Calculated properties

compound  symmetry  system  experimental value  method  remark  result
Pb4SnSe5  R-3m, no. 166  -  -  r2SCAN+rVV10  -  formation energy from the elements -0.62 eV/atom
Lu2O3  Ia-3  neutral O vacancy, O-rich  -  r2SCAN meta-GGA  -  E_f 6.99 eV
Na4AlTiGe2O8(PO4)  Cc, no. 9  -  -  r2SCAN meta-GGA  -  formation energy from the elements -2.41 eV/atom
Ti5Fe3  Im-3m  -  -  r2SCAN meta-GGA  -  cell volume per atom 14.6 Å³/atom
K3BiO4  P-1, no. 2  -  -  r2SCAN meta-GGA  -  compression modulus 38 GPa
Pd4PbGeAs2  Imm2  -  -  r2SCAN+rVV10  -  elastic shear modulus 32 GPa; Young's modulus 88 GPa
La3MgO  Pm-3m  -  -  r2SCAN meta-GGA  -  compression modulus 58 GPa
beta-HfNI  -  -  -  optB86b-vdW  -  total magnetic moment per atom 0.00 μ_B/atom
Sr16Y8Ta7VO48  I4/m  -  -  r2SCAN meta-GGA  -  formation energy from the elements -3.43 eV/atom
Zr3Si (101) surface  P4_2/n, no. 86  -  -  r2SCAN+rVV10  -  surface formation energy 2.07 J m⁻²
α-PdSn2  -  -  -  DFT-LDA  -  elastic shear modulus 36 GPa; Young's modulus 97 GPa
Ba2HfO4  I4/mmm  -  -  r2SCAN+rVV10  -  ρ_calc 7.41 g/cm³; energy above the convex hull of competing phases -9 meV/atom; cohesive energy 6.71 eV/atom
Zr4GaN2  Cmcm, no. 63  -  -  r2SCAN meta-GGA  -  minimum directional plasma frequency 2.26 eV; largest principal plasma frequency 4.59 eV; intraband plasma frequency for a-axis polarisation 4.59 eV; Drude plasma frequency for E ∥ b 2.26 eV; plasma frequency along the c axis 2.32 eV; Fermi velocity (RMS average) 4.38 10⁵ m/s
Cu2MgSiSe4  Pmn2_1, no. 31  -  -  r2SCAN meta-GGA  -  computed bandgap 1.34 eV
Ni3Al15Ge4  Im-3m, no. 229  -  -  r2SCAN meta-GGA  -  compression modulus 84 GPa
PbInO2 (01-18) surface  R-3m, no. 166  -  -  r2SCAN meta-GGA  -  work function Φ 3.61 eV
Sc3ZrN3  I-43m, no. 217  O_i  -  r2SCAN meta-GGA  with one N atom pushed out of its site, with the framework broken  E_b of one added O atom 6.57 eV
K2PdSe2  Immm, no. 71  neutral V_Se  -  r2SCAN meta-GGA  -  change in total cell magnetization due to one vacancy 0.00 μ_B
MgHg2CdSe4  I-42m  neutral Se vacancy, Se-rich  -  r2SCAN+rVV10  -  E_f 2.12 eV
vacancy-ordered double perovskite Rb2TiCl6  Fm-3m, no. 225  -  volume = 27.13 Å³/atom (diffraction)  r2SCAN+rVV10  -  cell volume per atom 26.5 Å³/atom
MgAl6O10  Cm, no. 8  Li_i  -  r2SCAN meta-GGA  may include the filling of a band  E_b of one added Li atom 0.26 eV; single-Li insertion potential 0.26 V
MgCoGe2 (010) surface  Cmcm, no. 63  spin-unpolarized  -  r2SCAN meta-GGA  -  work function Φ 3.66 eV
CaCu6Ga6  Immm, no. 71  -  -  r2SCAN meta-GGA  -  total magnetic moment per atom 0.00 μ_B/atom
TmBiO3 (11-23) surface  R3c, no. 161  -  -  r2SCAN meta-GGA  -  surface formation energy 1.03 J m⁻²
Sr4PdCu3 (001) surface  Pmm2, no. 25  -  -  the study of adsorption in HSE06 (starting from r2SCAN's structures)  on one of two sides that nearly tie  energy of hydrogen adsorption with the Heyd–Scuseria–Ernzerhof (HSE06) functional -0.255 eV; E_ads of CO (HSE06) -0.71 eV; HSE06 adsorption energy of H relative to that of CO 0.45 eV
Tl3ZnCl5  I4/mcm, no. 140  -  -  the Bethe-Salpeter equation (on r2SCAN's bands)  -  E_b^BSE (lowest singlet exciton) 0.458 eV; energy offset ΔE of the lowest optically bright exciton from the lowest singlet state 0.000 meV; energy difference ΔE between the first non-dark singlet state and the lowest singlet state 0.000 meV; total oscillator strength of the lowest bright exciton 0.87 per nm³; oscillator strength f of the lowest-energy bright exciton, maximized over light polarization 1.3 per nm³
Ga4GeSb2Te  I-42m  -  -  r2SCAN meta-GGA  -  elastic shear modulus 34 GPa; Young's modulus 84 GPa
CaMgTi2O6  R3  -  -  r2SCAN meta-GGA  -  formation energy from the elements -3.31 eV/atom
Y3CuGeSe7  P63  -  -  DD-r2SCANH with spin-orbit coupling  -  difference between the lowest direct and fundamental band gaps (E_dir − E_g) in DD-r2SCANH 0.01 eV
Zr6Ni16Al7  Fm-3m  (111) surface, no spin  -  r2SCAN meta-GGA  -  surface formation energy 2.27 J m⁻²
BiSb3S6  Pmc2_1, no. 26  -  -  r2SCAN+rVV10  -  computed bandgap 1.41 eV
LiCuInGaTe4  I-4  -  -  r2SCAN+rVV10  -  cell volume per atom 29.6 Å³/atom